Computed values

radium lanthanum manganese oxide (RaLaMn₂O₆) (P4/mmm) | r²SCAN | maximum on-site magnetic moment 3.00 μB | net magnetization 0.67 T | absolute spin polarisation at the Fermi level 100 % | lowest energy among non-FM spin configurations, referenced to FM 23 meV per magnetic atom
rubidium cobalt nickel hydride (RbCoNiH₆) (Imma) | r²SCAN | mass density 4.47 g/cm³ | signed distance to the hull of all other phases (positive above) 54 meV per atom | E_coh per atom 2.77 eV per atom | electronic DOS g(EF) 0.05 per eV per atom
DyPdSn intermetallic (Pnma) | GGA-PBE | formation energy from the elements -0.91 eV per atom
nickel tungsten nitride (NiWN₂) (P6₃/mmc) | r²SCAN | mass density 11.81 g/cm³ | E_coh per atom 5.81 eV per atom | electronic DOS g(EF) 0.02 per eV per atom
lithium manganese copper germanide (LiMnCuGe) (F-43m) | r²SCAN | net magnetic moment μ 0.00 μ_B/atom
calcium mercury fluoride (CaHg₄F₁₀) (R-3m) | r2SCAN+rVV10 | mass density 8.23 g/cm³ | signed distance to the hull of all other phases (positive above) 7 meV per atom | E_coh per atom 3.12 eV per atom
La3Ni2B2N3 (I4/mmm) | r²SCAN | mean atomic volume 14.1 Å³ per atom [measured: volume = 14.38 Å³/atom (diffraction)]
manganese indium iodide (MnInI₃) (P-6c2) | r2SCAN+U+rVV10 | formation energy from the elements -0.64 eV per atom